DFT results

Compound, Symmetry, System, expt., Functional, Result
AuAg5, P-62m, -, -, r²SCAN, lattice constant a 5.013 Å; c-axis length 4.783 Å; mass per unit volume 11.74 g/cm3; average distance from each atom to its closest neighbor 2.891 Å; shortest interatomic distance 2.887 Å
CdZnSeTe, I212121, "Sb substituting for Zn, 1 in 8", -, r²SCAN, lattice constant a 6.187 Å; lattice parameter b 6.179 Å; c-axis length 12.30 Å; mean dopant–neighbour distance over the 4 closest atoms 2.943 Å; relative change in mean atomic volume 2.865 %
Sc4Al3N7 (scandium aluminum nitride), "R3m, No. 160", "selenium at the nitrogen position (SeN) (site 3 of 7), 4.76% Se", -, r²SCAN, lattice constant a 3.085 Å; c-axis length 52.95 Å; mean dopant–neighbour distance over the 6 closest atoms 2.437 Å; relative change in mean atomic volume 3.503 %
MgBeSe2 (magnesium beryllium selenide), "Cm, No. 8", -, -, HSE06, lattice constant a 12.89 Å; lattice parameter b 3.867 Å; c-axis length 6.922 Å
FePSe, "P21/c, No. 14", -, "density 6.2 g/cm³ (arsenopyrite type, 298 K, X-ray density)", HSE06, lattice constant a 5.651 Å; lattice parameter b 5.680 Å; c-axis length 5.721 Å; mass per unit volume 6.500 g/cm3; average distance from each atom to its closest neighbor 2.277 Å; β (conventional cell) 112.7 °
WMoS2Se2, "P3m1, No. 156", "antimony at the selenium position (SbSe) (next to 3 Mo), 1 in 8", -, r2SCAN+D3(BJ), lattice constant a 3.239 Å; c-axis length 12.78 Å; mean dopant–neighbour distance over the 3 closest atoms 2.766 Å; relative change in mean atomic volume 1.234 %
AgInSSe, "I212121, No. 24", "zirconium at the indium position (ZrIn), 1 in 8", -, r²SCAN, lattice constant a 5.946 Å; lattice parameter b 6.067 Å; c-axis length 11.73 Å; mean dopant–neighbour distance over the 4 closest atoms 2.503 Å; relative change in mean atomic volume 0.836 %
TmAuSn intermetallic, "F-43m, No. 216", "zirconium at the thulium position (ZrTm), 1 in 8", -, PBEsol, lattice constant a 6.630 Å; mean dopant–neighbour distance over the 4 closest atoms 2.780 Å; relative change in mean atomic volume -1.617 %
MgHgCdTe3 (magnesium mercury cadmium telluride), "P3m1, No. 156", "lithium at the mercury position (LiHg) (site 2 of 2), 1 in 6", -, r²SCAN, lattice constant a 4.599 Å; c-axis length 22.61 Å; mean dopant–neighbour distance over the 4 closest atoms 2.746 Å; relative change in mean atomic volume -1.018 %
In5Ga2Te5Se2, P1, -, -, PBEsol, lattice constant a 4.195 Å; lattice parameter b 4.195 Å; c-axis length 24.24 Å
huntite CaMg3C4O12, -, "selenium at the oxygen position (SeO) (site 2 of 3), 1 in 24", -, HSE06, lattice constant a 9.688 Å; c-axis length 8.143 Å; avg. dopant–NN distance 1.838 Å; relative change in mean atomic volume 6.580 %
Sc2GaAlN4 (scandium gallium aluminum nitride), "Cm, No. 8", "zinc at the aluminum position (ZnAl), 1 in 4", -, r²SCAN, lattice constant a 11.18 Å; lattice parameter b 3.398 Å; c-axis length 6.103 Å; mean dopant–neighbour distance over the 4 closest atoms 2.084 Å; relative change in mean atomic volume 0.215 %
Si3Ge2Sn, "Pm, No. 6", "lead at the silicon position (PbSi) (site 5 of 6), 1 in 12", -, r²SCAN, lattice constant a 7.059 Å; lattice parameter b 4.079 Å; c-axis length 9.998 Å; mean dopant–neighbour distance over the 4 closest atoms 2.622 Å; relative change in mean atomic volume 3.237 %
TlHgCl3 (thallium mercury chloride), "Pnma, No. 62", "lead at the thallium position (PbTl), 1 in 8", -, r²SCAN, lattice constant a 9.132 Å; lattice parameter b 4.440 Å; c-axis length 14.07 Å; mean dopant–neighbour distance over the 8 closest atoms 3.206 Å; relative change in mean atomic volume -0.020 %
CaCuPtO4 (calcium copper platinum oxide), "Imma, No. 74", "fluorine at the oxygen position (FO) (4-fold site), 1 in 16", -, r²SCAN, lattice constant a 5.740 Å; lattice parameter b 6.100 Å; c-axis length 9.984 Å; mean dopant–neighbour distance over the 4 closest atoms 2.494 Å; relative change in mean atomic volume -2.412 %
YIr4Ge6 (yttrium iridium germanide), "I-42m, No. 121", -, -, r²SCAN, lattice constant a 6.605 Å; c-axis length 8.957 Å
RbZnP (rubidium zinc phosphide), "P63/mmc, No. 194", -, -, r²SCAN, lattice constant a 4.082 Å; c-axis length 10.86 Å
Sn3As2Se6, "P-3, No. 147", "lead at the tin position (PbSn) (6-fold site), 1 in 9", -, r²SCAN, lattice constant a 7.325 Å; c-axis length 6.812 Å; mean dopant–neighbour distance over the 6 closest atoms 3.071 Å; relative change in mean atomic volume 0.858 %
Co4AsSb3, Pmm2, "Ga substituting for Sb (site 2 of 3), 1 in 12", -, r²SCAN, lattice constant a 3.748 Å; lattice parameter b 5.117 Å; c-axis length 6.508 Å; mean dopant–neighbour distance over the 6 closest atoms 2.518 Å; relative change in mean atomic volume -1.153 %
NaTmS2 (sodium thulium sulfide), "R-3m, No. 166", -, "a = 3.916, c = 19.767 Å (293 K, diffraction)", PBEsol, lattice constant a 3.908 Å; c-axis length 19.60 Å; mass per unit volume 4.918 g/cm3; average distance from each atom to its closest neighbor 2.740 Å; shortest interatomic distance 2.691 Å
Ca2RhAl3 intermetallic, "R-3m, No. 166", -, -, r²SCAN, lattice constant a 5.509 Å; c-axis length 13.41 Å
Zr3S2Se3Te, -, sheet, -, HSE06, lattice constant a 3.788 Å; lattice parameter b 19.66 Å; thickness between the outermost atoms 3.441 Å
MoIr3 intermetallic, "P63/mmc, No. 194", "calcium at the iridium position (CaIr), 1 in 18", -, r²SCAN, lattice constant a 5.540 Å; c-axis length 4.427 Å; mean dopant–neighbour distance over the 12 closest atoms 2.810 Å; relative change in mean atomic volume 2.189 %
BaCu2InS4, I-42m, -, -, r²SCAN, lattice constant a 6.541 Å; c-axis length 8.337 Å